According to HSE06 hybrid DFT, alpha-HgS has a calculated band-gap energy of 2.17 eV. As measured, it has a band gap of 2.0 eV (α (cinnabar, hexagonal)). At the DFT (PBEsol) level, trigonal ZnCd2MgS4 [P3m1, trigonal] shows a softest optical mode frequency at q = 0 (negative if unstable) of 34.89 cm^-1, a mean clamped-ion dielectric constant of 5.627, a mean phonon thermal conductivity κ_ph at a temperature of 300 K of 7.923 W/m·K, a κ_L perpendicular to c at 300 K of 8.918 W/m·K, a κ_l,avg (300 K, no isotope scattering) of 8.168 W/m·K and a directionally averaged long-wavelength refractive index of 2.372. According to TASK, rhombohedral Bi2Au3KRb2 [R-3m, rhombohedral] (pressure: 3 GPa) has a calculated smallest direct gap of 1.353 eV. According to MACE-MPA-0 (machine-learned potential), orthorhombic AuNb [Cmme, orthorhombic] has a formation energy of -0.13 eV atom⁻¹. At the HSE06 hybrid DFT level, tetragonal GeS2 [I-42d, tetragonal] (+1.2% strain applied along the [110] axis) shows a cell volume per atom of 24.7 Å³/atom. When unstrained GeS2 (I-42d) is measured, the volume is 22.88 Å³/atom (diffraction). At the rMS-RPBEl level, tetragonal AgVSi2 [P4/mmm, tetragonal] shows a density of states within about 0.2 eV of the Fermi energy of 0.467 states/eV per atom. According to MN15-L, Na2LiInI4 [I4/mmm] has a directional harmonic mean hole mass ⟨1/m_h*⟩⁻¹ of 0.276 mₑ. At the MACE-MPA-0 (machine-learned potential) level, monoclinic In3Sc2YSe6 [C2/m, monoclinic] shows a formation energy of -1.23 eV atom⁻¹. At the DFT (PBEsol) level, trigonal Al2Cu2Ru [P3m1, trigonal] shows a cell volume per atom of 14.2 Å³/atom. According to r2SCAN meta-GGA, rhombohedral Al4NiLaGe2 [R-3m, rhombohedral] has a lattice constant a of 4.123 Å, a cell parameter along the c axis of 31.77 Å, a volumetric mass density of 4.801 g/cm3 and an average nearest-neighbor distance ⟨d_NN⟩ of 2.539 Å. At the r2SCAN meta-GGA level, monoclinic InAg3Sr2 [Cm, monoclinic] shows a calculated band-gap energy of 0.00 eV. At the r2SCAN meta-GGA level, monoclinic Y2LuLaO6 [Pm, monoclinic] (-1% strain applied along the [100] axis) shows a cell volume per atom of 14.0 Å³/atom. According to PET-MAD-S 1.6 (machine-learned potential), cubic SnRhRuTi [F-43m, cubic] (remark: without LO-TO splitting) has a highest optical phonon frequency at Γ of 226 cm^-1. At the r2SCAN+rVV10 level, monoclinic Cd3NCl2I [Pm, monoclinic] shows a cell volume per atom of 26.2 Å³/atom. According to r2SCAN+D3(BJ)-ATM, orthorhombic PtSr2O4 [Cmmm, orthorhombic] (remark: without LO-TO splitting) has a highest optical phonon frequency at Γ of 533 cm^-1. According to MS-B86bl, CoSb2 [I4/mcm] has a formation energy of 0.10 eV atom⁻¹. Experimentally, CoSb2 (P21/c) has a formation enthalpy of -54 kJ/mol (298 K). According to WC, monoclinic Mg3BeTe3S [Cm, monoclinic] has a calculated band-gap energy of 2.01 eV. According to HSE06 hybrid DFT, rhombohedral InScN2 [R-3m, rhombohedral] ((0001) biaxial strain, ε_∥ = +2.4%, ε_⊥ = 0) has a calculated band-gap energy of 2.86 eV. According to v2-sregTM, cubic SnAgPd2 [Fm-3m, cubic] has a density of states within about 0.2 eV of the Fermi energy of 0.382 states/eV per atom and a ⟨v_F⟩ of 9.442 10⁵ m/s. According to optB88-vdW, VB3 [R-3m] has a cell volume per atom of 8.5 Å³/atom. According to MACE-MPA-0 (machine-learned potential), trigonal AlIn5As2Sb4 [P3m1, trigonal] ((0001) in-plane biaxial strain of +1%) has a cell volume per atom of 33.2 Å³/atom. According to HSE06 hybrid DFT, orthorhombic NbV2Sb [Ama2, orthorhombic] (remark: doubtful: it includes the strain energy of another functional's geometry) has a formation energy of -0.34 eV atom⁻¹. At the MACE-MPA-0 (machine-learned potential) level, orthorhombic SnSrO3 [Imma, orthorhombic] shows a formation energy of -2.38 eV atom⁻¹. At the OFR2 level, Sc2WB6 [P6/mmm] shows a formation energy of -0.79 eV atom⁻¹. According to HSE06 hybrid DFT, orthorhombic Pb5Se3Te2 [Immm, orthorhombic] (pressure: 2 GPa) has a calculated smallest direct gap of 0.663 eV. At the DFT (PBEsol) level, Sc4SiSeS2 [P2/m] shows a softest optical mode frequency at q = 0 (negative if unstable) of 118.9 cm^-1, an e-ph coupling constant of 0.306 and an electron mean free path (EMFP) at 300 K of 7.715 nm. According to r2SCAN+D3(BJ), IrTeBr [P3m1] has a volumetric mass density of 8.652 g/cm3, an average nearest-neighbor distance ⟨d_NN⟩ of 2.610 Å, a lattice constant a of 3.796 Å, a cell parameter along the c axis of 6.148 Å and an avg. NN distance at the Br site (3 neighbors) of 2.678 Å. According to MACE-MPA-0 (machine-learned potential), triclinic GaAlIn4P4Sb2 [P1, triclinic] (remark: without LO-TO splitting) has a highest optical phonon frequency at Γ of 398 cm^-1. At the PET-OMat-S (machine-learned potential) level, Ta5ZrCN2 [P3m1] (remark: without LO-TO splitting) shows a highest optical phonon frequency at Γ of 617 cm^-1. According to SevenNet-l3i5 (machine-learned potential), tetragonal Al2CuNiPt2Ti2 [P-4m2, tetragonal] (remark: doubtful: it relaxed to a cell whose proportions differ from the given one's by over 8%; without LO-TO splitting) has a highest optical phonon frequency at Γ of 326 cm^-1. At the r2SCAN meta-GGA level, HfSe2 [I-42d] shows a static ε_r of 7.2. When HfSe2 (CdI2 type, P-3m1) is measured, the static permittivity is 38.2 (in the basal plane, 298 K, from oscillator fit to reflectance, infrared reflectance). According to PBE0-1/3+SOC, Cs3H2F [Immm] has a calculated band-gap energy of 5.09 eV.